{"formula": "HfNCl", "sg": "R-3m", "xc": "HSE06", "computed band gap [eV]": 3.2, "expt.": "band gap 3.5 eV (β, indirect, approximate)"}
{"formula": "Tl2Ag2ThTe4", "sg": "C2/m", "xc": "HSE06", "computed band gap [eV]": 1.4}
{"formula": "Li2CaTeI2", "sg": "R3m", "xc": "HSE06", "computed band gap [eV]": 3.8}
{"formula": "fcc LaH3", "xc": "HSE06", "computed band gap [eV]": 0.2, "expt.": "optical gap 1.87 eV"}
{"formula": "CaHfBr6", "sg": "R-3", "xc": "G0W0 with spin-orbit coupling", "computed band gap [eV]": 5.2}
{"formula": "Ba2ZnTeO6", "sg": "R-3m", "xc": "r²SCAN+rVV10", "computed band gap [eV]": 2.8, "expt.": "band gap 3.52 eV (12-layer polytype, powder, UV-visible absorption)"}
{"formula": "zircon ScVO4", "xc": "HSE06", "computed band gap [eV]": 4.2, "expt.": "optical gap 3.49 eV (77 K, lowest band of the luminescence excitation spectrum)"}
{"formula": "Tl2SiF6", "sg": "Fm-3m", "xc": "HSE06", "computed band gap [eV]": 6.1}
{"formula": "TiNb10Cu", "sg": "P4mm", "xc": "r2SCAN", "computed band gap [eV]": 0.0}
{"formula": "GaAlF4", "sg": "P4/mmm", "xc": "r²SCAN+rVV10", "computed band gap [eV]": 4.1}
{"formula": "Li5TaS4Br2", "sg": "Amm2", "xc": "r2SCAN", "computed band gap [eV]": 2.8}
{"formula": "Mg2InGa", "sg": "Pmmm", "xc": "r2SCAN", "computed band gap [eV]": 0.0}